DFT results

[r2SCAN+D3(BJ)] C2H5N7O4 in P21/c, at 0.5 GPa: volume = 9 Å³/atom [experimental value: C2H5N7O4 (P21/c) at ambient pressure: volume 9.37 Å³/atom (153 K, diffraction)]
[GGA-PBEsol] TiSiC2 in Pmc21, on the lattice of HfSiC2: computed band gap = 0.3 eV